Formula  Space group  System  experimental value  Functional  Remark  top zone-centre optical mode [cm-1]
Sr2HfSi2O8  P4bm  -  -  SevenNet-l3i5 (machine-learned potential)  without LO-TO splitting  1018
AgLiCl2  R-3m  -0.5% uniaxial strain along [0001]  -  PBE+D3  without LO-TO splitting  315
1T-SnSe2  P-3m1  -  -  PBE+D3(BJ)  without LO-TO splitting  240
TiMo  Pm-3m  -  -  r²SCAN  without LO-TO splitting  245
Sc2InN3  P-3m1  -1% biaxial strain in the (10-10) plane  -  GGA-PBEsol  without LO-TO splitting  639
CaB6  Pm-3m  on the lattice of LaB6  unstrained CaB6 (Pm-3m): highest zone-centre phonon 1291 cm⁻¹ (13 K, Raman scattering)  PET-MAD-S 1.6 (machine-learned potential)  without LO-TO splitting  1123
ordered In0.5Ga0.5P  P3m1  +4.5% biaxial strain in the (0001) plane  unstrained In0.5Ga0.5P (alloy, F-43m): highest zone-centre phonon 372 cm⁻¹ (infrared transmission)  GGA-PBE  without LO-TO splitting  338
WSSe  -  sheet  -  r²SCAN  without LO-TO splitting  419
2H-AlP  -  -  -  r²SCAN+D3(BJ)  without LO-TO splitting  445
TaTi2RuSi4  Pmmm  -  -  PET-OMat-S (machine-learned potential)  without LO-TO splitting  393
gamma-InSe  -  -  highest zone-centre phonon 227 cm⁻¹ (gamma (layered), Raman)  DFT-LDA  without LO-TO splitting  230
HfSi3C4  R3m  -  -  PET-OMAD-S+D3(BJ) (machine-learned potential)  without LO-TO splitting  915
Gd2Ru3Fe3Si4  P2/m  -  -  PET-OMat-S (machine-learned potential)  without LO-TO splitting  442
NaCl-type BaS  -  -  highest zone-centre phonon 150 cm⁻¹ (infrared reflection TO mode)  AM05  without LO-TO splitting  144
willemite-II Si3N4  I-43d  -  Si3N4 (beta, P63/m): highest zone-centre phonon 1045 cm⁻¹ (ceramic, 300 K, micro-Raman)  GGA-PBEsol  without LO-TO splitting  921
TiAs  Fm-3m  -4.5% biaxial strain in the (001) plane, other dimensions held  -  optB88-vdW  without LO-TO splitting  336